First-principles data

When Y2BrF5 (P21/c) is calculated with r²SCAN, the ΔH_f is -4.1 eV per atom.
We ran r²SCAN on NdRhSi3 (I4mm) and found that its volumetric mass density is 6.28 g/cm^3, its E_hull (compound itself excluded from the hull) is -25 meV atom⁻¹ and its density of states at the Fermi level is 0.32 per eV per atom.
When WS2:As (N_As = 10^18 cm⁻³, T_growth = 675 °C, anion share = 0.1) is calculated with our DFT code (r2SCAN), the common logarithm of the number of holes per cubic centimeter is 17.55 and the supersaturation (μ − μ_sat) is -0.328 eV.
When CaTaSbO6 (P312) is calculated with HSE06, the calculated minimum direct energy gap is 4.91 eV.
When Nb3Sb4Te3 (Im-3m) is calculated with r²SCAN, the average volume per atom is 24 Å3/atom.
We ran r²SCAN on LaMgVO5 (P21/c) and found that its total magnetic moment per atom is 0.0 Bohr magnetons per atom.
We ran r²SCAN on BaYAuTe3 (Cmcm) and found that its ΔH_f is -1.5 eV per atom.
When CeNi4In (F-43m) is calculated with r²SCAN, the volumetric mass density is 9.33 g/cm^3, the E_hull (compound itself excluded from the hull) is -4 meV atom⁻¹, the crystal binding energy relative to isolated atoms is 4.51 eV per atom and the density of states at the Fermi level is 1.10 per eV per atom.
We ran RPBE on DyNiZn (11-21) (P-62m) and found that its RPBE adsorption energy of C is 2.43 eV.
We ran r²SCAN on NpOCl (P4/nmm) and found that its total magnetic moment per atom is 0.0 Bohr magnetons per atom.
We ran PET-MAD, on a structure that it relaxed and DFT didn't on PaTe2 (0001) (P-3m1) and found that its energy of adsorption of CO from a machine-learning force field (MLFF) at the MLFF-relaxed geometry is -0.17 eV.
When Na3AlBr6 (R-3) is calculated with r2SCAN+rVV10, the total magnetic moment per atom is 0.0 Bohr magnetons per atom.
When the (0001) surface of ZrNCl (R-3m) is calculated with HSE06, with the vacuum from r2SCAN+rVV10, the ionisation potential at the HSE06 level is 7.26 eV and the electron affinity χ calculated with HSE06 is 4.52 eV.
When barium ferrate (BaFeO4) (I41/amd) is calculated with r2SCAN+U, the ΔH_f is -1.6 eV per atom.
We ran HSE06 defect energies in mass action on 4H-SiC with aluminum doping of 10^18.5 cm⁻³ for a growth temperature of 1700 °C and an anion share of 1 and found that its common logarithm of the number of holes per cubic centimeter is 17.41, its log10(compensating charge concentration [cm^-3]) is 13.06 and its supersaturation (μ − μ_sat) is -0.844 eV.
We ran PySCF (B3LYP, small basis) on HF/TFA (260 °C, 3000 Pa) (remark: the pressure is the additive's, beside 1,000 Pa of HF) and found that its E_saddle (helper, nitride) is -0.44 eV, its branching fraction of the additive-assisted channel in nitride etching is 0.60, its TS energy of the additive-assisted pathway on oxide is 0.11 eV and its log10 of the nitride selectivity is 2.13.
We ran PBE on Ti2Os (I4/mmm) and found that its volumetric mass density is 10.22 g/cm^3, its crystal binding energy relative to isolated atoms is 6.80 eV per atom and its density of states at the Fermi level is 1.11 per eV per atom.
When the HSi–Si(CCH) dimer structure (ε = −0.5%) is calculated with PBE, the strain and crowding energy E_strain+crowding is 0.03 eV per dimer and the ionisation energy I is 4.10 eV.
When Gd2O2(OH)Cl (Pm) is calculated with r2SCAN, with faces that a learned potential relaxed and DFT didn't, the 5 nm particle formation energy from slabs optimized with a machine learning potential rather than DFT is -2.926 eV per atom.
When BaCeN2 (P4/nmm) is calculated with r²SCAN, the ΔH_f is -1.3 eV per atom.
When vacancy-ordered double perovskite cesium hexabromopalladate(IV) is calculated with vdW-DF-cx, the total magnetic moment per atom is 0.0 Bohr magnetons per atom.
When the (001) surface of AgCuAl2Te4 (P-4m2) is calculated with DD-RSH-CAM, with the vacuum from r2SCAN+rVV10, the depth of the valence band maximum below the vacuum level from DD-RSH-CAM is 4.95 eV and the DD-RSH-CAM electron affinity is 2.94 eV.
We ran PET-OMat, on slabs that it relaxed and DFT didn't on BaScGe (I4/mmm) and found that its weighted surface energy of the Wulff shape (slabs relaxed by MLIP only) is 0.22 J m-2, its fraction of the equilibrium crystal shape covered by its dominant {hkl} family, from slabs relaxed only with a machine-learning potential is 77 %, its equilibrium crystal shape (ECS) flatness with MLFF-only slab relaxation is 6.44, its equilibrium morphology elongation from slabs optimized solely with a machine-learned force field is 1 and its sphericity Ψ of the Wulff construction from MLIP-relaxed slabs without DFT relaxation is 0.54.
When NbOCl2 (C2) is calculated with HSE06, the calculated E_g is 1.9 eV.
When B1 hafnium nitride (compare: structure) is calculated with PBEsol against the same structure, the PBEsol energy relative to the lower-energy structure in its trial report is 19 meV atom⁻¹.
We ran r²SCAN on EuHfP2 (R-3m) and found that its average volume per atom is 21 Å3/atom.
When DyBO3 (P-1) is calculated with HSE06 (remark: 4f levels left out), the calculated minimum direct energy gap is 6.76 eV.
We ran r2SCAN+rVV10 on Zn2NI (Pnma) and found that its average volume per atom is 20 Å3/atom.
When Sc3Sn7 (Cmmm) is calculated with r²SCAN, the volumetric mass density is 6.76 g/cm^3, the E_hull (compound itself excluded from the hull) is 43 meV atom⁻¹, the crystal binding energy relative to isolated atoms is 3.87 eV per atom and the density of states at the Fermi level is 0.36 per eV per atom.
When RaAuSb (21-30) (P63/mmc) is calculated with r2SCAN+rVV10, the surface energy σ is 0.8 J m-2.
When Ni2RuZnGa2 (Cmmm) is calculated with r²SCAN, the average volume per atom is 12 Å3/atom.
Measurements on LaSb (Fm-3m) find a volume of 34.35 Å³/atom (diffraction). When NaCl-type lanthanum antimonide is calculated with r²SCAN, the average volume per atom is 35 Å3/atom.